Simulation summary

At the DFT (PBE) level, monoclinic HfO2 in P21/c shows a volume of 12 Å3/atom. When it is measured, the volume is 11.53 Å³/atom (diffraction).
At the TPSS level, ordered Zr0.8Ti0.2N in R-3m shows a DOS within ~0.4 eV of EF of 0.352 states/eV per atom.
At the DFT (PBEsol) level, a neutral Al interstitial in Al in Fm-3m (36-atom cell, from the pure elements) shows a formation enthalpy of 3.1 eV.
At the DFT (PBEsol) level, the cobalt platinum silicide CoPt2Si6 in Immm shows a DOS within ~0.4 eV of EF of 0.178 states/eV per atom.
At the DFT (PBEsol) level, ZrCuSiP in P4/nmm shows a volume of 15 Å3/atom.
According to DFT (PBE), the (11-20) face of NiCu2Al intermetallic in P3m1 (film 4.0 angstroms in thickness) has an average distance from each atom to its closest neighbor of 2.431 angstrom, a distance between the top and bottom atomic planes of the slab of 3.093 angstrom and a min. internuclear distance of 2.383 angstrom.
At the DFT-LDA level, the neutral V(N) defect (next to 3 Ta and 3 W) in tantalum tungsten molybdenum nitride TaWMoN3 in P3m1 (supercell size: 24 atoms, reference: pure elements) (remark: doubtful: it includes the strain energy of another functional's geometry) shows a formation enthalpy of 3.5 eV.
At the DFT (PBEsol) level, Co2CuAl intermetallic in C2/c shows a min. internuclear distance of 2.443 angstrom.
According to r2SCAN+rVV10, SnBiSbTe4 in R3m has an effective mass of electrons of 0.15 m0.
At the DFT (PBE) level, the potassium lithium tantalum oxide KLi4TaO5 in P-1 shows a volume of 11 Å3/atom.
At the DFT (PBE) level, the neutral V(In) defect (site 1 of 3) in scandium indium gallium nitride Sc3In3GaN7 in Cm (supercell size: 42 atoms, reference: pure elements) (remark: doubtful: it includes the strain energy of another functional's geometry) shows a formation enthalpy of 3.7 eV.
According to DFT (PBEsol), the C(Ge) defect in GeSi5 in P-1 (1/4 substitution) has a substitutional energy of 1.6 eV.
At the PET-OMAD-S (machine-learned potential) level, the neutral C(i) defect in titanium vanadium carbide TiVC2 in R-3m (supercell size: 28 atoms, reference: pure elements) shows a formation enthalpy of 2.9 eV.
At the DFT (PBEsol) level, the neutral H(i) defect in LaCuOS in P4/nmm (32-atom host supercell) shows a max. displacement of host atoms of 0.205 angstrom.
According to DFT (PBE), the (100) surface of ZrTiO4 in I-4m2 (7.7 Å film) (remark: doubtful: it includes the strain energy of another functional's geometry) has a surface energy σ of 0.6 J/m2.
At the PBE+D3(BJ) level, a neutral Se vacancy (site 7 of 7) in W3MoSSe7 in P3m1 (36-atom cell, from the pure elements) shows a formation enthalpy of 3.1 eV.
At the AM05 level, the Sb(Si) defect (next to 4 Sn) in ordered Sn0.5Ge0.25Si0.25 in P3m1 (1/8 substitution) (remark: doubtful: it includes the strain energy of another functional's geometry) shows a substitutional energy of 0.3 eV.
According to PET-OMat-S (machine-learned potential), the sodium chloride NaCl has a polycrystalline longitudinal sound velocity of 4.532 km/s, a polycrystalline shear wave velocity of 2.647 km/s and a Debye temperature from elastic constants of 307.0 K. In the lab, NaCl (Fm-3m) shows a longitudinal speed of sound of 4.6 km/s (halite), a transverse speed of sound of 2.63 km/s (halite, isotropic polycrystalline average) and a Debye temperature of 321 K (cubic, single crystal).
At the DFT (PBEsol) level, the potassium copper antimonide K5CuSb2 in R-3m (ε_biaxial = +1.2%, strain plane (0001) in the ordered-cell basis) shows a cell length a of 5.961 angstrom and a cell length c of 27.79 angstrom.
At the r2SCAN meta-GGA level, the neutral Al(Hf) defect in hafnium zirconium aluminum carbide HfZr2AlC4 in Pmmm (32-atom host supercell) shows a DOS within ~0.4 eV of EF of 0.408 states/eV per atom.
According to PBE+D3(BJ), the neutral S(Se) defect (site 1 of 2) in ordered NbS1.5Se0.5 in P3m1 (36-atom host supercell) (remark: doubtful) has a DOS within ~0.4 eV of EF of 0.686 states/eV per atom.
At the DFT (PBE) level, the (111) surface of cubic SrF2 in Fm-3m (13.3 Å film) shows a conduction band minimum below the vacuum level of 1.2 eV.
According to DFT (PBE), the (10-10) face of Ni2In3 intermetallic in P-3m1 (film 11.5 angstroms in thickness) has a work function Φ of 4.3 eV.
According to HSE06 hybrid DFT, the neutral Al(i) defect in indium gallium aluminum phosphide InGaAlP3 in P3m1 (24-atom host supercell) (remark: doubtful) has a net spin magnetization integrated over the cell of 0.500 μB and a highest spin moment of any atom of 0.023 μB.
At the DFT (PBE) level, the neutral Ag(i) defect in LaAg2 intermetallic in Fd-3m (supercell of 24 atoms, under silver-rich conditions) (remark: doubtful: it includes the strain energy of another functional's geometry) shows a formation enthalpy of 2.4 eV.
According to DFT (PBEsol), the Ge(Si) defect in gupeiite (Fe3Si) (1/8 substitution) has a cell length a of 5.546 angstrom, an avg. dopant–NN distance (8 neighbors) of 2.430 angstrom and a change in cell volume per atom of 0.792 %.
According to HSE06@PBE, GeSiN2O(010) in Cc (film 8.5 angstroms in thickness) has a calculated minimum direct band gap of 3.631 eV.
At the DFT-LDA level, beta-Sn(101) (film 5.7 angstroms in thickness) shows a calculated energy gap of 0.0 eV. Measurements on bulk Sn (I41/amd) find a band gap of 0 eV (a metal, no gap).
At the HSE06@PBE level, ordered CdS0.5Se0.5(11-20) in P3m1 (film 6.3 angstroms in thickness) shows an ionization potential of 6.5 eV.
At the r2SCAN meta-GGA level, the neutral In(Sc) defect (site 2 of 2) in ordered Sc0.6In0.4N in Immm (supercell size: 30 atoms, reference: pure elements) shows a formation enthalpy of 4.8 eV.
According to r2SCAN meta-GGA, the (100) face of lautite (CuAsS) (film 22.9 angstroms in thickness) (remark: doubtful: it includes the strain energy of another functional's geometry) has a surface energy σ of 0.4 J/m2.
At the PET-OMAD-S (machine-learned potential) level, ordered InSb0.25As0.75 in P-43m shows an isotropic shear modulus μ (Hill approximation) of 24.68 GPa, a VRH-averaged elastic modulus E of 63.86 GPa, a ΔE_mix vs. F-43m InSb and F-43m InAs of 14.29 meV per atom, a νH of 0.294, an empirical-model Hv of 3.727 GPa and a polycrystalline longitudinal sound velocity of 3.880 km/s.